Within r²SCAN, orthorhombic Ba$_2$MoN$_3$ (barium molybdenum nitride) (space group #64) is found to have a heat of formation of -1.00 eV atom⁻¹.

Within r²SCAN, the (1 0 1) facet of monoclinic NiRuS$_4$ (nickel ruthenium sulfide) (space group #14) is found to have a specific surface energy of 1.07 J m⁻².

The (0 1 0) facet of orthorhombic Sr$_3$Zn$_4$Ge$_4$ (strontium zinc germanide) (space group #71) was studied in r²SCAN, where its work function Φ equals 3.67 eV.

Within r²SCAN, rhombohedral La$_2$Rh$_3$Ge (lanthanum rhodium germanide) (space group #166) is found to have a ρ of 9.61 g cm⁻³, an energy relative to competing phases of 16 meV atom⁻¹, an E$_{coh}$ per atom of 5.55 eV atom⁻¹ and a N(E$_F$) of 0.47 per eV per atom.

arsenolite (As4O6) (space group Fd-3m) (start: r²SCAN) was studied in G0W0@r2SCAN, where its smallest direct quasiparticle gap from G0W0 on top of r2SCAN equals 6.68 eV and its r2SCAN-based G0W0 direct–fundamental gap difference equals 0.07 eV. Experiment gives it a band gap of 4.0 eV (senarmontite type).

rhombohedral Bi2 S2 Te1 (space group #160) was studied in r2SCANh, where its V/N equals 29.9 Å³/atom.

The (0 0 1) facet of orthorhombic Y$_4$IrSi$_3$ (yttrium iridium silicide) (space group #25) was studied in r²SCAN, where its specific surface energy equals 1.05 J m⁻².

Within r²SCAN, the (11$\bar{2}$2) facet of hexagonal Hf$_5$Ga$_3$ intermetallic (space group #193) is found to have a work function Φ of 3.99 eV.

The (10-11) surface of Nb5S8 (space group P63/mmc) was studied in r²SCAN, where its specific surface energy equals 1.09 J m⁻².

a (3 1 $\bar{1}$)-oriented monoclinic Ag2 Ge1 S3 Te1 Zn1 surface (space group #8) was studied in r2SCAN+rVV10, where its specific surface energy equals 0.55 J m⁻².

Rh2O3(II)-type In$_2$O$_3$ was studied in r2SCAN+rVV10, without spin-orbit coupling, over all directions, where its m$_e$* equals 0.18 m_0. Experimentally, In2O3 (cubic, Ia-3) has an electron mass of 0.3 m_e.

tetragonal Mg$_3$TaIr$_4$ intermetallic (space group #123) was studied in r²SCAN, where its V/N equals 15.0 Å³/atom.

triclinic Bi8 Ca8 Cl48 K7 Mg1 (space group #1) was studied in HSEsol (remark: the magnetic order is undecided), where its net spin moment equals 0.01 Bohr magnetons per atom.

orthorhombic Al4 C4 Si1 (space group #62) was studied in r²SCAN (remark: no self-trapped carrier was found), where its self-trapped hole (STH) binding energy equals 0.00 eV.

Within r²SCAN, monoclinic Cl1 O3 Sm1 Ti1 (space group #12) is found to have a heat of formation of -3.38 eV atom⁻¹.

Within r2SCAN+rVV10, tetragonal As1 In2 Li1 Se2 (space group #119) is found to have an energy cost of the most favourable interchange of two atoms of different species of 0.79 eV.

chalcopyrite AgAlS$_2$ was studied in r2SCAN+rVV10, where its V/N equals 20.9 Å³/atom. When it is measured, the volume is 20.80 Å³/atom (diffraction).

SrTa2Sb2O9 (space group Fmm2) was studied in DD-r2SCANH with spin-orbit coupling, where its theoretical band-gap energy equals 3.73 eV.

t-HfO$_2$ was studied in r²SCAN, where its elastic shear modulus equals 63.9 GPa and its E equals 173 GPa. As measured, HfO2 (P21/c) has a shear modulus of 109.2 GPa (powder, sonic resonance at room temperature). As measured, HfO2 (monoclinic, P21/c) has a Young's modulus of 240 GPa (298 K).

Within r²SCAN, the (1 0 2) facet of monoclinic V$_{32}$N$_3$ (vanadium nitride) (space group #10) is found to have a specific surface energy of 2.70 J m⁻².

The (10$\bar{1}$0) facet of hexagonal RbMgCl$_3$ (rubidium magnesium chloride) (space group #194) was studied in r2SCAN+rVV10, where its VBM depth below vacuum equals 6.80 eV.

orthorhombic C1 Mn3 Si1 (space group #63) was studied in r²SCAN, where its ρ equals 6.23 g cm⁻³, its energy relative to competing phases equals 0 meV atom⁻¹, its E$_{coh}$ per atom equals 4.62 eV atom⁻¹ and its N(E$_F$) equals 0.36 per eV per atom.

Within r²SCAN, the (001) surface of Tl4Mg3F10 (space group I4/mmm) is found to have a specific surface energy of 0.11 J m⁻².

zinc-blende CdTe (space group F-43m) was studied in DD-r2SCANH with spin-orbit coupling, where its theoretical band-gap energy equals 1.59 eV. In the lab, it shows a band gap of 1.51 eV (single crystal, 300 K, optical absorption).